First-principles data

Calculations on rhombohedral Ni₆ZnAl₈ [R-3, no. 148] with r²SCAN yield a minimum Ni–Al interatomic distance of 2.41 angstrom and a minimum Ni–Zn interatomic distance of 2.43 angstrom.
Calculations on monoclinic Ba₄GeSb [C2/c, no. 15] with r²SCAN yield a bulk resistivity times mean free path along the axis where the product is largest of 184 ×10⁻¹⁶ Ω m² and a transport spin polarization of -33 %.
With r²SCAN, we obtain for tetragonal ScZn₈ [I4/mmm, no. 139] a bulk resistivity times mean free path along the axis where the product is largest of 16.1 ×10⁻¹⁶ Ω m².
With r²SCAN, we obtain for hexagonal SrCoOSe [P6₃mc, no. 186] a shear modulus G of 31.3 GPa, a modulus of elasticity in tension of 80.6 GPa, a Poisson's ratio ν of 0.29, a crystal density of 5.01 g/cm3, an incompressibility K of 62.7 GPa and a universal anisotropy of 0.08.
Calculations on PtCu7Zn4 [P-1] with r²SCAN yield a Bader volume averaged over Pt sites of 18.2 Å3, a Bader volume averaged over Cu sites of 11.9 Å3 and a Bader volume averaged over Zn sites of 12.1 Å3.
Calculations on monoclinic TlUO₃Cl [P2₁/m, no. 11] with r²SCAN+rVV10 shifted to the HSE06 gap yield a n∞ of 2.04, a clamped-ion dielectric permittivity ε(∞) of 4.15, a n(589 nm) of 2.10, a birefringence in the long-wavelength limit of 0.094, a double refraction for 589 nm light of 0.114 and a Vd of 20.
Calculations on orthorhombic MgScHfS₄ [Imma, no. 74] with r²SCAN yield a colour parameter L* of 45, a CIE 1976 a* coordinate of -2, a yellowness (b*) of -11 and a CIELAB chroma C* of 11.
With r²SCAN, we obtain for hexagonal Y₂AuC [P6₃/mmc, no. 194] a DOS at the Fermi level of 0.64 per eV per atom.
Calculations on orthorhombic C₄H₄BaO₆ (barium tartrate) [P2₁2₁2₁, no. 19] with r²SCAN+rVV10 yield an energy above the hull (EAH) of 127 meV atom⁻¹, an E_coh of 5.24 eV per atom and a crystal density of 3.12 g/cm3.
With r²SCAN+rVV10, we obtain for monoclinic TlCrGeSe₃ [P2₁/m, no. 11] a μ_Cr of 2.91 μB.
With HSE, we obtain for trigonal TlErCdCl₆ [P-31c, no. 163] (remark: 4f levels left out) a theoretical bandgap energy of 4.70 eV.
Calculations on monoclinic Sr₆CoRu₂O₁₂ [C2/m, no. 12] with r²SCAN+U yield a formation energy of -2.46 eV per atom.
Calculations on tetragonal Hf₂NiIr₃Si₄ [P-4m2, no. 115] with r²SCAN yield a Vzz(Hf) of 13.3 ×10²¹ V/m², a quadrupole asymmetry parameter for hafnium of 0.05, an unsigned quadrupole coupling constant (QCC) of Hf of 1082 MHz, a highest zero-field quadrupole resonance frequency of the Hf nuclei of 232 MHz, a Vzz(Ni) of -2.41 ×10²¹ V/m² and a quadrupole asymmetry parameter for nickel of 0.00.
With r²SCAN, we obtain for B2S3 [Cc] an elastic modulus c44 of 78.4 GPa, an elastic modulus c55 of 76.9 GPa, an elastic modulus c66 of 67.5 GPa, an elastic modulus c15 of -9.3 GPa, an elastic modulus c25 of -4.0 GPa and an elastic modulus c35 of -13.4 GPa.
With r²SCAN, we obtain for monoclinic Co₃Rh₂ [C2/m, no. 12] a DOS at the Fermi level of 0.85 per eV per atom.
Calculations on cubic NaAg₃S₂ [Fd-3m, no. 227] with r²SCAN yield a density of states effective mass for electrons of 0.28 mₑ, an effective density of states for electrons at T = 300 K of 3.7e+18 per cm³, an energy difference between the first and second conduction bands of 0.77 eV, an effective mass of a hole (m*h) of 1.4 mₑ, a hole DOS mass mdh of 3.1 mₑ and an effective valence band density of states (300 K) of 1.3e+20 per cm³.
Experimentally, C2H7N3S (P21/c) has a volume of 9.46 Å³/atom (200 K, diffraction). Calculations on monoclinic C₂H₇N₃S [P2₁/c, no. 14] with r²SCAN+rVV10 yield a V/N of 8.9 Å³/atom.
With HSE, we obtain for rhombohedral HgAsP [R3m, no. 160] a theoretical minimum direct band gap of 1.57 eV, a theoretical band gap including spin-orbit coupling of 0.79 eV and a theoretical lowest direct bandgap including spin-orbit interaction of 1.49 eV.
Calculations on Ba2CaMg [Imm2] with r²SCAN yield an intraband plasma frequency of 2.06 eV, a Fermi-surface rms average of vF of 3.29 ×10⁵ m/s, a λ × ρ0 of 41.1 ×10⁻¹⁶ Ω m², a min. plasma freq. of 1.77 eV, a maximum plasma frequency of 2.46 eV and a product of resistivity and electron mean free path along the most favourable axis of 31.8 ×10⁻¹⁶ Ω m².
Calculations on Sc2PtAg [P4/mmm] with r²SCAN yield an intraband plasma frequency of 5.97 eV, a Fermi-surface rms average of vF of 6.20 ×10⁵ m/s, a λ × ρ0 of 8.84 ×10⁻¹⁶ Ω m², a min. plasma freq. of 5.78 eV, a maximum plasma frequency of 6.07 eV and a product of resistivity and electron mean free path along the most favourable axis of 8.75 ×10⁻¹⁶ Ω m².
Calculations on tetragonal CaHfPd₆ [P4/mmm, no. 123] with r²SCAN yield a shear modulus G of 56.9 GPa, a modulus of elasticity in tension of 150 GPa, a Poisson's ratio ν of 0.32, a crystal density of 10.8 g/cm3, an incompressibility K of 138 GPa and a universal anisotropy of 0.56.
With r²SCAN, we obtain for hexagonal La₃Rh₂AgIn₃ [P-62m, no. 189] a shear modulus G of 28.3 GPa, a modulus of elasticity in tension of 76.1 GPa, a Poisson's ratio ν of 0.34, a crystal density of 8.27 g/cm3, an incompressibility K of 80.6 GPa and a universal anisotropy of 0.43.
With HSE, we obtain for monoclinic CsMnP₂S₇ [C2, no. 5] a theoretical bandgap energy of 0.44 eV.
Calculations on VCuSb [I4/mmm] with r²SCAN yield a wavelength of the dip in reflectivity of 530 nm and a dip reflectance of 46 %.